Calculated properties

Within HSE06@PBE, MgCd5Se3Te3 [P3m1] is found to have a theoretical band gap of 1.04 eV.

Within HSE, YSc6InN8 [Pm] is found to have a theoretical band gap of 1.22 eV.

Within B3PW91, rock-salt CaSe [Fm-3m] is found to have a theoretical band gap of 3.42 eV. Experimentally, it has a band gap of 3.85 eV (NaCl type, single crystal, 2 K, indirect, X conduction band to Gamma valence band).

MoSnS2Se2 [P3m1] was studied in LDA+SOC, where its theoretical band gap equals 0.00 eV.

Within GGA-PBE, KYIn2As2 [Pmm2] (at 3 GPa) is found to have a theoretical band gap of 0.00 eV.

HfSnS2Se2 [P2/m] (ε_biax = -0.5% in the (100) plane) was studied in RPBE, where its theoretical band gap equals 0.00 eV.

CoAg2Al [P3m1] (external pressure of 10 GPa) was studied in optB86b-vdW, where its theoretical band gap equals 0.00 eV.

β-Li3PO4 (under uniaxial strain of +1.6% in the [001] direction) was studied in HSE06@PBE, where its theoretical band gap equals 7.64 eV. Measurements on unstrained Li3PO4 (γ, Pnma) find a band gap of 8.0 eV (single crystal).

Within PBE0, Li2CoCl4 [Cmmm] ([100] axis strained by +1.6%, remaining dimensions unchanged) is found to have a theoretical band gap of 4.15 eV.

In2GaAlO6 [Cm] (under uniaxial strain of -1% in the [010] direction) was studied in HSE06@PBE, where its theoretical band gap equals 3.00 eV.

Within DFT-LDA, α-MoO3 [Pnma] (+2% uniaxial strain along [100]) is found to have a theoretical band gap of 1.23 eV. In experiments on unstrained MoO3 (Pnma), the band gap is 2.9 eV.

Cu2ZnSnS4 [I-4] was studied in TASK, where its theoretical band gap equals 0.87 eV.

Within LDA+U, CrNbO4 [I-4m2] (ε_biax = -0.5% in the (110) plane) is found to have a theoretical band gap of 0.73 eV. As measured, unstrained CrNbO4 (alloy, P42/mnm) has a band gap of 2.39 eV (UV-vis diffuse reflectance).

cubic ZrO2 [Fm-3m] was studied in HSE06@PBE, where its theoretical band gap equals 5.44 eV. Measurements on ZrO2 (Fm-3m) find a band gap of 5.8 eV (cubic fluorite, indirect).

Within GW (G0W0@PBE), Be2AsI [P3m1] is found to have a theoretical band gap of 2.21 eV.

Within GGA-PBEsol, ScAu2FeO4 [C2/m] (remark: doubtful: the gap is so narrow that the bands may be crossed or inverted) is found to have a theoretical band gap of 0.06 eV.